Computed values

Crystal  Space group  Case  Theory  Remark  Result  lab value
Zr-W-Cr-Mo compound Zr₂WCr₂Mo  #12  -  rVV10  -  density of states within about 0.2 eV of the Fermi level 0.609 states/eV per atom  -
Nb2Ir2In  P4/mbm  -  r2SCAN  -  density of states within about 0.2 eV of the Fermi level 0.530 states/eV per atom  -
iron sulfide (Fe₃S₄)  #166  -  r2SCAN+rVV10  -  density of states within about 0.2 eV of the Fermi level 0.317 states/eV per atom; spin polarisation near the Fermi level -48.85 %; largest spin moment on one atom 3.317 μB  Fe3S4 (Fd-3m): ordered moment = 3.25 μB (for Fe, 10 K, neutron powder diffraction)
magnesium lanthanum oxide (MgLa₃O)  #47  -  HSE06  -  density of states within about 0.2 eV of the Fermi level 0.708 states/eV per atom; shear modulus (Hill average) 26.97 GPa; Young's modulus (Hill average) 67.86 GPa; Poisson's ratio (Hill average) 0.258; longitudinal speed of sound in a polycrystal 3.879 km/s; transverse speed of sound in a polycrystal 2.216 km/s  -
Pt3Ag5  Cmmm  -  LDA  doubtful  density of states within about 0.2 eV of the Fermi level 0.419 states/eV per atom  -
IrPtNi2Al4  R-3m  -  rSCAN  -  density of states within about 0.2 eV of the Fermi level 0.387 states/eV per atom  -
SrNbPSe₂  #123  -  LAK  doubtful  density of states within about 0.2 eV of the Fermi level 0.378 states/eV per atom  -
Nb-Ir-Al compound NbIr₂Al  #225  -  LDA  -  density of states within about 0.2 eV of the Fermi level 1.437 states/eV per atom; mean Fermi velocity 2.324 10⁵ m/s  -
Bi-IV  -  -2.25% biaxial strain in the (010) plane  mBEEF  -  density of states within about 0.2 eV of the Fermi level 0.503 states/eV per atom  -
Nb-In compound Nb₅In₃  #65  -  HISS  -  density of states within about 0.2 eV of the Fermi level 0.428 states/eV per atom  -
Fe-Co-Ni compound FeCo₄Ni₂  #160  -1% biaxial strain in the (0001) plane  PBEsol  -  density of states within about 0.2 eV of the Fermi level 1.116 states/eV per atom; spin polarisation near the Fermi level -55.76 %; largest spin moment on one atom 2.131 μB; energy relative to the unstrained cell 3.319 meV/atom; mean in-plane stress, positive in tension -5.066 GPa  -
Mn-Fe-Co-Pt compound MnFe₂Co₄Pt₂  #156  -  r2SCAN  -  density of states within about 0.2 eV of the Fermi level 0.763 states/eV per atom; spin polarisation near the Fermi level -55.21 %; largest spin moment on one atom 3.136 μB  -
WNi8  I4/mmm  +2.4% uniaxial strain along [100]  N12  -  density of states within about 0.2 eV of the Fermi level 1.130 states/eV per atom; energy relative to the unstrained cell 4.374 meV/atom; uniaxial stress, positive in tension 5.103 GPa  -
manganese iron silicide (MnFeSi₄)  #123  -  WC  -  density of states within about 0.2 eV of the Fermi level 0.576 states/eV per atom; spin polarisation near the Fermi level -24.63 %; largest spin moment on one atom 0.293 μB  -
Fe-Co-Pd-Ni compound Fe₄CoPdNi₂  #139  -  PBEsol  -  density of states within about 0.2 eV of the Fermi level 0.845 states/eV per atom; spin polarisation near the Fermi level -57.17 %; largest spin moment on one atom 2.619 μB  -
Pb₄SO₃  #215  -  LDA  -  density of states within about 0.2 eV of the Fermi level 0.209 states/eV per atom  -